compound; symmetry; system; functional; remark; result; lab value
Mg4HfSnO8; F-43m; neutral Hf on the Mg site (Hf(Mg)), 28-atom host supercell; HSE06; -; "calculated widest gap near the Fermi level 2.847 eV; calculated gap between filled and empty levels 1.182 eV"; -
Sn3O4; P21/c; Fe at the Sn position (Fe(Sn)) (3-fold site), 1 in every 12 substituted; LDA+U+SOC; -; "calculated widest gap near the Fermi level 1.504 eV; calculated gap between filled and empty levels 1.504 eV"; Sn3O4 (P21/c): band gap 2.61 eV (nanostructure, diffuse reflectance)
WAlO4; C2/m; -; rev-vdW-DF2; -; "calculated widest gap near the Fermi level 1.102 eV; calculated gap between filled and empty levels 1.102 eV"; -
tetragonal SrHfO3; I4/mcm; -; r²SCAN+rVV10; -; "calculated widest gap near the Fermi level 4.714 eV; calculated gap between filled and empty levels 4.714 eV"; SrHfO3 (cubic perovskite, Pm-3m): band gap 6.1 eV
tolovkite (IrSbS); -; -; DSH; -; "calculated widest gap near the Fermi level 2.191 eV; calculated gap between filled and empty levels 2.191 eV"; -
Ra2PdO3; Immm; neutral missing O atom (V(O)) (next to 1 Pd), 30-atom host supercell; HISS; -; "calculated widest gap near the Fermi level 1.753 eV; calculated gap between filled and empty levels 1.753 eV"; -
KCdSbCl6; P312; neutral K interstitial, 27-atom cell; optB88-vdW; -; "calculated widest gap near the Fermi level 3.119 eV; calculated gap between filled and empty levels 0.000 eV"; -
1T-PtS2; -; Fe at the Pt position (Fe(Pt)), doped with 5.56% iron; HSE06; doubtful: a hybrid seldom loses a moment, so this one has probably kept a false state from its start; "calculated widest gap near the Fermi level 0.678 eV; net spin moment of the cell 0.000 μB; largest spin moment on one atom 1.283 μB"; undoped PtS2 (P-3m1): band gap 0.95 eV (layer-type structure)